Computed values

## BaSrCa2Te4 (P2/m)
r2SCAN and r2SCAN+rVV10 results
high-frequency dielectric constant: 5.70
ionic dielectric constant: 5.46
refr. index: 2.39
optical anisotropy Δn: 0.011
normal-incidence reflectance below the band gap: 0.168
electronic part of the polarisability (αel): 41.9 Å³ per formula unit

## Ca2MgMoO6 (P21/c)
HSE06 results
high-frequency dielectric constant: 4.20
refr. index: 2.05
optical anisotropy Δn: 0.031
normal-incidence reflectance below the band gap: 0.119
electronic part of the polarisability (αel): 14.2 Å³ per formula unit

## rhombohedral BiCrF6 (R-3, #148)
HSE06 results
high-frequency dielectric constant: 2.66
refr. index: 1.63
optical anisotropy Δn: 0.035
normal-incidence reflectance below the band gap: 0.058
electronic part of the polarisability (αel): 9.98 Å³ per formula unit

## monoclinic SnHPO3 (Cc, #9)
r2SCAN and r2SCAN+rVV10 results
high-frequency dielectric constant: 3.49
ionic dielectric constant: 5.72
refr. index: 1.87
optical anisotropy Δn: 0.061
normal-incidence reflectance below the band gap: 0.092
electronic part of the polarisability (αel): 9.07 Å³ per formula unit

## monazite-type NdAsO4
HSE06 results
high-frequency dielectric constant: 3.41
refr. index: 1.85
optical anisotropy Δn: 0.067
normal-incidence reflectance below the band gap: 0.089
electronic part of the polarisability (αel): 8.50 Å³ per formula unit

## trigonal W3MoSe6S2 (P3m1, #156)
HSE06 results
high-frequency dielectric constant: 11.4
refr. index: 3.38
optical anisotropy Δn: 1.326
normal-incidence reflectance below the band gap: 0.295
electronic part of the polarisability (αel): 44.4 Å³ per formula unit

## trigonal AlGeTe3 (P-31m, #162)
r2SCAN and r2SCAN+rVV10 results
high-frequency dielectric constant: 10.5
ionic dielectric constant: 3.64
refr. index: 3.24
optical anisotropy Δn: 0.984
normal-incidence reflectance below the band gap: 0.279
electronic part of the polarisability (αel): 27.1 Å³ per formula unit

## monazite-type BiPO4
r2SCAN results
high-frequency dielectric constant: 4.18
ionic dielectric constant: 43.0
refr. index: 2.04
optical anisotropy Δn: 0.060
normal-incidence reflectance below the band gap: 0.118
electronic part of the polarisability (αel): 9.12 Å³ per formula unit

## CaFe2O4-type SrY2O4
r2SCAN results
high-frequency dielectric constant: 3.86
ionic dielectric constant: 14.9
refr. index: 1.96
optical anisotropy Δn: 0.048
normal-incidence reflectance below the band gap: 0.106
electronic part of the polarisability (αel): 11.9 Å³ per formula unit

## rhombohedral IrTe6I3 (R-3c, #167)
HSE06 results
high-frequency dielectric constant: 11.4
refr. index: 3.38
optical anisotropy Δn: 0.911
normal-incidence reflectance below the band gap: 0.295
electronic part of the polarisability (αel): 63.8 Å³ per formula unit

## Gd2WO6 (P212121)
r2SCAN and HSE06 results
high-frequency dielectric constant: 4.17
ionic dielectric constant: 14.8
refr. index: 2.04
optical anisotropy Δn: 0.029
normal-incidence reflectance below the band gap: 0.117
electronic part of the polarisability (αel): 14.8 Å³ per formula unit

## orthorhombic CsLi2BS3 (Pnma, #62)
r2SCAN results
high-frequency dielectric constant: 3.42
ionic dielectric constant: 4.21
refr. index: 1.85
optical anisotropy Δn: 0.112
normal-incidence reflectance below the band gap: 0.089
electronic part of the polarisability (αel): 17.3 Å³ per formula unit

## La2SeS2 (P-3m1)
r2SCAN and r2SCAN+rVV10 results
high-frequency dielectric constant: 6.39
ionic dielectric constant: 9.74
refr. index: 2.53
optical anisotropy Δn: 0.030
normal-incidence reflectance below the band gap: 0.187
electronic part of the polarisability (αel): 21.3 Å³ per formula unit

## orthorhombic Nd2NCl3 (Pbcn, #60)
HSE06 results
high-frequency dielectric constant: 3.88
refr. index: 1.97
optical anisotropy Δn: 0.103
normal-incidence reflectance below the band gap: 0.107
electronic part of the polarisability (αel): 17.0 Å³ per formula unit

## La2MgTe4 (I-42d)
r2SCAN and r2SCAN+rVV10 results
remark: has imaginary modes
high-frequency dielectric constant: 10.1
refr. index: 3.18
optical anisotropy Δn: 0.011
normal-incidence reflectance below the band gap: 0.272
electronic part of the polarisability (αel): 39.5 Å³ per formula unit
maximum polar-mode LO frequency ωLO: 214 cm^-1

## rhombohedral RbGdSe2 (R-3m, #166)
r2SCAN+rVV10 and PBEsol results
high-frequency dielectric constant: 5.81
ionic dielectric constant: 6.30
refr. index: 2.41
optical anisotropy Δn: 0.375
normal-incidence reflectance below the band gap: 0.171
electronic part of the polarisability (αel): 18.1 Å³ per formula unit

## orthorhombic CoTeO3 (Pnma, #62)
r2SCAN+U and HSE06 results
high-frequency dielectric constant: 4.84
ionic dielectric constant: 11.3
refr. index: 2.20
optical anisotropy Δn: 0.154
normal-incidence reflectance below the band gap: 0.140
electronic part of the polarisability (αel): 8.14 Å³ per formula unit

## Ba8CaB6N12 (Pm-3m)
HSE06 results
high-frequency dielectric constant: 3.96
refr. index: 1.99
optical anisotropy Δn: 0.000
normal-incidence reflectance below the band gap: 0.110
electronic part of the polarisability (αel): 58.8 Å³ per formula unit

## C4H6DyFO6 (C2/m)
HSE06 results
high-frequency dielectric constant: 2.52
refr. index: 1.59
optical anisotropy Δn: 0.169
normal-incidence reflectance below the band gap: 0.051
electronic part of the polarisability (αel): 13.5 Å³ per formula unit

## tetragonal TaMoO4 (I41md, #109)
HSE06 results
high-frequency dielectric constant: 8.24
refr. index: 2.87
optical anisotropy Δn: 0.402
normal-incidence reflectance below the band gap: 0.234
electronic part of the polarisability (αel): 11.8 Å³ per formula unit

## orthorhombic In2CrSbO8 (Cmmm, #65)
r2SCAN+U and HSE06 results
high-frequency dielectric constant: 5.59
ionic dielectric constant: 38.7
refr. index: 2.36
optical anisotropy Δn: 0.434
normal-incidence reflectance below the band gap: 0.164
electronic part of the polarisability (αel): 20.2 Å³ per formula unit

## monoclinic CaTi3(BO3)4 (C2, #5)
HSE06 results
high-frequency dielectric constant: 3.77
refr. index: 1.94
optical anisotropy Δn: 0.057
normal-incidence reflectance below the band gap: 0.102
electronic part of the polarisability (αel): 23.5 Å³ per formula unit

## K2CoF4 (C2/m)
HSE06 results
high-frequency dielectric constant: 2.07
refr. index: 1.44
optical anisotropy Δn: 0.010
normal-incidence reflectance below the band gap: 0.033
electronic part of the polarisability (αel): 6.78 Å³ per formula unit

## monoclinic Ba(O2)2 (P21/c, #14)
r2SCAN and HSE06 results
high-frequency dielectric constant: 2.61
ionic dielectric constant: 5.09
refr. index: 1.62
optical anisotropy Δn: 0.173
normal-incidence reflectance below the band gap: 0.055
electronic part of the polarisability (αel): 7.08 Å³ per formula unit

## half-Heusler ScPdSb (F-43m)
HSE06 results
high-frequency dielectric constant: 15.0
refr. index: 3.88
optical anisotropy Δn: 0.000
normal-incidence reflectance below the band gap: 0.348
electronic part of the polarisability (αel): 12.5 Å³ per formula unit

## PtCrHfO6 (P42nm)
HSE06 results
high-frequency dielectric constant: 7.10
refr. index: 2.66
optical anisotropy Δn: 0.040
normal-incidence reflectance below the band gap: 0.206
electronic part of the polarisability (αel): 15.8 Å³ per formula unit

## InGeF5 (Immm)
r2SCAN results
remark: has imaginary modes
high-frequency dielectric constant: 2.65
refr. index: 1.63
optical anisotropy Δn: 0.089
normal-incidence reflectance below the band gap: 0.057
electronic part of the polarisability (αel): 9.73 Å³ per formula unit
maximum polar-mode LO frequency ωLO: 634 cm^-1

## cubic (NH4)2NaGaF6 (Fm-3m, #225)
HSE06 results
high-frequency dielectric constant: 2.03
refr. index: 1.43
optical anisotropy Δn: 0.000
normal-incidence reflectance below the band gap: 0.031
electronic part of the polarisability (αel): 9.27 Å³ per formula unit

## Mn5VO8 (C2/m)
HSE06 results
high-frequency dielectric constant: 4.65
refr. index: 2.16
optical anisotropy Δn: 0.033
normal-incidence reflectance below the band gap: 0.134
electronic part of the polarisability (αel): 21.2 Å³ per formula unit

## hexagonal MoS2 (P-6m2, #187)
r2SCAN and r2SCAN+rVV10 results
high-frequency dielectric constant: 11.2
ionic dielectric constant: 0.08
refr. index: 3.34
optical anisotropy Δn: 1.528
normal-incidence reflectance below the band gap: 0.291
electronic part of the polarisability (αel): 10.3 Å³ per formula unit
experiment: MoS2 (2H, P63/mmc): electronic permittivity 15.2 (in the basal plane, infrared reflectivity); MoS2 (hexagonal, P63/mmc): refractive index 4.7 (at 589 nm, single value for anisotropic crystal); MoS2 (layered, uniaxial, P63/mmc): size of the birefringence 1.34 (at 1550 nm, optically negative, spectroscopic ellipsometry)

## orthorhombic InS (Pnnm, #58)
r2SCAN results
high-frequency dielectric constant: 7.85
ionic dielectric constant: 5.80
refr. index: 2.80
optical anisotropy Δn: 0.466
normal-incidence reflectance below the band gap: 0.225
electronic part of the polarisability (αel): 8.25 Å³ per formula unit

## rhombohedral LaZnAsO (R-3m, #166)
HSE06 results
high-frequency dielectric constant: 7.84
refr. index: 2.80
optical anisotropy Δn: 0.175
normal-incidence reflectance below the band gap: 0.224
electronic part of the polarisability (αel): 12.9 Å³ per formula unit